DFT results

Compound; Symmetry; Case; Method; Remark; Result; measured
CaMnWO6; P312; -; r²SCAN; -; "shear modulus (Hill average) 57.16 GPa; Young's modulus (Hill average) 147.8 GPa; elastic constant C11 267.8 GPa; elastic constant C12 119.1 GPa; elastic constant C13 67.72 GPa; elastic constant C33 127.3 GPa"; -
Ta-Co compound Ta7Co; Im-3m, #229; -; EAM (force field); -; "shear modulus (Hill average) 57.96 GPa; Young's modulus (Hill average) 156.6 GPa; elastic constant C11 217.1 GPa; elastic constant C12 153.4 GPa; elastic constant C44 86.50 GPa; Poisson's ratio (Hill average) 0.351"; -
NiPb4; P3121; -; SevenNet-l3i5 (machine-learned potential); -; "shear modulus (Hill average) 7.74 GPa; Young's modulus (Hill average) 21.68 GPa; elastic constant C11 44.67 GPa; elastic constant C12 28.90 GPa; elastic constant C13 30.93 GPa; elastic constant C33 56.85 GPa"; -
Al7N2P2As3; Cm; -; SevenNet-0 (machine-learned potential); -; "shear modulus (Hill average) 33.73 GPa; Young's modulus (Hill average) 90.14 GPa; Poisson's ratio (Hill average) 0.336; Vickers hardness (empirical estimate) 5.093 GPa; longitudinal speed of sound in a polycrystal 6.436 km/s; transverse speed of sound in a polycrystal 3.196 km/s"; -
Ni2Au2Sn3; Amm2; -; PET-OMat-S (machine-learned potential); -; "shear modulus (Hill average) 18.69 GPa; Young's modulus (Hill average) 52.26 GPa; Poisson's ratio (Hill average) 0.398; longitudinal speed of sound in a polycrystal 3.241 km/s; transverse speed of sound in a polycrystal 1.333 km/s; elastic Debye temperature 166.7 K"; -
Ti-Mg compound Ti3Mg5; Pmmm, #47; -; PET-OMat-S (machine-learned potential); -; "shear modulus (Hill average) 20.57 GPa; Young's modulus (Hill average) 54.91 GPa; Poisson's ratio (Hill average) 0.335; longitudinal speed of sound in a polycrystal 5.492 km/s; transverse speed of sound in a polycrystal 2.736 km/s; elastic Debye temperature 336.5 K"; -
strontium copper fluoride (SrCu2F6); C2/m, #12; -; SevenNet-0 (machine-learned potential); -; "shear modulus (Hill average) 8.91 GPa; Young's modulus (Hill average) 24.91 GPa; Poisson's ratio (Hill average) 0.399; longitudinal speed of sound in a polycrystal 3.644 km/s; transverse speed of sound in a polycrystal 1.496 km/s; elastic Debye temperature 203.3 K"; -
Nd-Ni-Sn compound NdNi4Sn; Cmmm, #65; -; SevenNet-l3i5 (machine-learned potential); -; "shear modulus (Hill average) 50.83 GPa; Young's modulus (Hill average) 134.6 GPa; Poisson's ratio (Hill average) 0.324; longitudinal speed of sound in a polycrystal 4.748 km/s; transverse speed of sound in a polycrystal 2.422 km/s; elastic Debye temperature 321.3 K"; -
molybdenum tungsten platinum germanide (MoWPt6Ge8); R3, #146; -; MACE-MPA-0 (machine-learned potential); -; "shear modulus (Hill average) 16.61 GPa; Young's modulus (Hill average) 47.64 GPa; elastic constant C11 127.8 GPa; elastic constant C12 108.1 GPa; elastic constant C13 112.9 GPa; elastic constant C33 182.7 GPa"; -
barium nickel germanide (BaNiGe3); I4mm, #107; -; SevenNet-l3i5 (machine-learned potential); -; "shear modulus (Hill average) 21.92 GPa; Young's modulus (Hill average) 58.56 GPa; elastic constant C11 91.05 GPa; elastic constant C12 50.90 GPa; elastic constant C13 43.22 GPa; elastic constant C33 80.95 GPa"; -
BeAg2SiS4; P1, #1; -; PET-OMAD-S (machine-learned potential); -; "shear modulus (Hill average) 22.88 GPa; Young's modulus (Hill average) 62.01 GPa; highest zone-centre vibration of the computed cell 641.6 cm⁻¹; energy relative to the I-4 order 36.25 meV/atom; Poisson's ratio (Hill average) 0.355; longitudinal speed of sound in a polycrystal 4.900 km/s"; -
titanium vanadium chromium nitride (TiV2CrN4); Imma, #74; Imma site ordering, fraction of unlike pairs = 62%; MACE-MPA-0 (machine-learned potential); -; "shear modulus (Hill average) 98.75 GPa; Young's modulus (Hill average) 262.5 GPa; highest zone-centre vibration of the computed cell 519.3 cm⁻¹; energy relative to the P2/m order 4.588 meV/atom; Poisson's ratio (Hill average) 0.329; longitudinal speed of sound in a polycrystal 7.936 km/s"; -
Ti2RhNiAg2Al2; F222, #22; -; PET-OMat-S (machine-learned potential); -; "shear modulus (Hill average) 23.03 GPa; Young's modulus (Hill average) 64.74 GPa; highest zone-centre vibration of the computed cell 321.5 cm⁻¹; energy relative to the P-4m2 order 78.85 meV/atom; Poisson's ratio (Hill average) 0.406; longitudinal speed of sound in a polycrystal 4.526 km/s"; -
Hf-Ru-Zn compound Hf3Ru4Zn; R-3m, #166; -; PET-OMat-S (machine-learned potential); -; "shear modulus (Hill average) 78.32 GPa; Young's modulus (Hill average) 206.3 GPa; elastic constant C11 294.0 GPa; elastic constant C12 133.0 GPa; elastic constant C13 135.9 GPa; elastic constant C33 293.2 GPa"; -
strontium scandium oxide (Sr2Sc2O5); P4/mmm, #123; -; GGA-PBEsol; -; "shear modulus (Hill average) 31.06 GPa; Young's modulus (Hill average) 85.88 GPa; elastic constant C11 176.5 GPa; elastic constant C12 172.1 GPa; elastic constant C13 67.13 GPa"; -
A-type Y2O3; P-3m1; -; GGA-PBEsol; -; "shear modulus (Hill average) 51.32 GPa; Young's modulus (Hill average) 138.3 GPa; elastic constant C11 258.9 GPa; elastic constant C12 149.4 GPa; elastic constant C13 101.3 GPa"; Y2O3 (Ia-3): shear modulus 65 GPa, Young's modulus 170 GPa (ceramic)
Sb2Se; C2/m; -; MACE-MPA-0 (machine-learned potential); doubtful: it relaxed to a cell whose proportions differ from the given one's by over 8%; "shear modulus (Hill average) 5.50 GPa; Young's modulus (Hill average) 14.30 GPa; Poisson's ratio (Hill average) 0.301; longitudinal speed of sound in a polycrystal 1.936 km/s; transverse speed of sound in a polycrystal 1.034 km/s; elastic Debye temperature 105.4 K"; -
Mn-Fe-Co-Ni compound Mn6Fe3Co2Ni; Cc, #9; -; MACE-MPA-0 (machine-learned potential); -; "shear modulus (Hill average) 101.2 GPa; Young's modulus (Hill average) 255.4 GPa; highest zone-centre vibration of the computed cell 250.3 cm⁻¹; energy relative to the Cm order with 67% unlike pairs 0.574 meV/atom; Poisson's ratio (Hill average) 0.262; longitudinal speed of sound in a polycrystal 5.988 km/s"; -
C34H24Se2; C2/c, #15; -; rVV10; -; "shear modulus (Hill average) 6.10 GPa; Young's modulus (Hill average) 16.09 GPa; Poisson's ratio (Hill average) 0.318"; -
indium aluminum antimonide (InAl6Sb7); R3, #146; -; SevenNet-0+D3(BJ) (machine-learned potential); -; "shear modulus (Hill average) 16.24 GPa; Young's modulus (Hill average) 44.21 GPa; elastic constant C11 76.49 GPa; elastic constant C12 42.47 GPa; elastic constant C13 40.42 GPa; elastic constant C33 78.48 GPa"; -
Ru-Cu compound Ru3Cu2; R-3m, #166; -; SevenNet-l3i5 (machine-learned potential); -; "shear modulus (Hill average) 52.65 GPa; Young's modulus (Hill average) 145.4 GPa; elastic constant C11 329.3 GPa; elastic constant C12 201.2 GPa; elastic constant C13 123.1 GPa; elastic constant C33 299.1 GPa"; -
barium yttrium manganese phosphide (BaYMn4P4); P4/mmm, #123; -; LDA; doubtful; "shear modulus (Hill average) 67.12 GPa; Young's modulus (Hill average) 170.0 GPa; elastic constant C11 250.8 GPa; elastic constant C12 74.91 GPa; elastic constant C13 85.56 GPa; elastic constant C33 138.0 GPa"; -
magnesium vanadium sulfide (MgV2S4); Imm2, #44; 4 GPa; PET-MAD-S 1.6 (machine-learned potential); -; "shear modulus (Hill average) 56.30 GPa; Young's modulus (Hill average) 143.9 GPa; Poisson's ratio (Hill average) 0.278; longitudinal speed of sound in a polycrystal 6.984 km/s; transverse speed of sound in a polycrystal 3.874 km/s; elastic Debye temperature 508.9 K"; -
scandium titanium vanadium oxide (Sc2TiVO6); R3, #146; -; MACE-MPA-0 (machine-learned potential); not the ground state; "shear modulus (Hill average) 76.84 GPa; Young's modulus (Hill average) 199.9 GPa; elastic constant C11 282.2 GPa; elastic constant C12 133.1 GPa; elastic constant C13 111.6 GPa; elastic constant C33 235.6 GPa"; -
AlB2-type TaB2; P6/mmm; on the lattice of MoB2; PET-OMat-S (machine-learned potential); -; "shear modulus (Hill average) 190.6 GPa; Young's modulus (Hill average) 474.0 GPa; elastic constant C11 619.2 GPa; elastic constant C12 93.82 GPa; elastic constant C13 253.3 GPa; elastic constant C33 355.7 GPa"; unstrained TaB2 (P6/mmm): shear modulus 228 GPa (powder), Young's modulus 550 GPa
yttrium nitride (Y3N2); R-3m, #166; -; MACE-MPA-0 (machine-learned potential); doubtful: the cell is unstable against strain in DFT; "shear modulus (Hill average) 37.97 GPa; Young's modulus (Hill average) 98.26 GPa; elastic constant C11 196.3 GPa; elastic constant C12 42.83 GPa; elastic constant C13 22.12 GPa; elastic constant C33 156.3 GPa"; -
Zr3TaSb2As2; P-6m2, #187; -; SevenNet-0 (machine-learned potential); -; "shear modulus (Hill average) 21.50 GPa; Young's modulus (Hill average) 60.15 GPa; elastic constant C11 105.0 GPa; elastic constant C12 86.64 GPa; elastic constant C13 100.0 GPa; elastic constant C33 141.1 GPa"; -
scandium tantalum boride (ScTa3B4); Pmm2, #25; -; MACE-MPA-0 (machine-learned potential); -; "shear modulus (Hill average) 159.9 GPa; Young's modulus (Hill average) 394.7 GPa; Poisson's ratio (Hill average) 0.234; longitudinal speed of sound in a polycrystal 6.394 km/s; transverse speed of sound in a polycrystal 3.769 km/s; elastic Debye temperature 548.8 K"; -
Zn3CdIr4Rh4Al4; P-43m, #215; -; SevenNet-0 (machine-learned potential); -; "shear modulus (Hill average) 44.57 GPa; Young's modulus (Hill average) 124.6 GPa; elastic constant C11 250.9 GPa; elastic constant C12 179.8 GPa; elastic constant C44 51.87 GPa; Poisson's ratio (Hill average) 0.398"; -
Co-Ag-Cu compound CoAg3Cu4; P2/m, #10; -; EAM (force field); -; "shear modulus (Hill average) 30.80 GPa; Young's modulus (Hill average) 85.31 GPa; Poisson's ratio (Hill average) 0.385; longitudinal speed of sound in a polycrystal 4.192 km/s; transverse speed of sound in a polycrystal 1.813 km/s; elastic Debye temperature 252.4 K"; -
tantalum tungsten nitride (TaW2N3); R32, #155; with the lattice vectors of TaV2N3; PET-MAD-S 1.6 (machine-learned potential); -; "shear modulus (Hill average) 237.4 GPa; Young's modulus (Hill average) 620.8 GPa; elastic constant C11 764.4 GPa; elastic constant C12 355.3 GPa; elastic constant C13 382.8 GPa; elastic constant C33 1158 GPa"; -
ordered CdS0.75Te0.25; Pm, #6; -; Stillinger-Weber (force field); -; "shear modulus (Hill average) 33.66 GPa; Young's modulus (Hill average) 84.13 GPa; Poisson's ratio (Hill average) 0.250; longitudinal speed of sound in a polycrystal 4.407 km/s; transverse speed of sound in a polycrystal 2.545 km/s; elastic Debye temperature 280.8 K"; -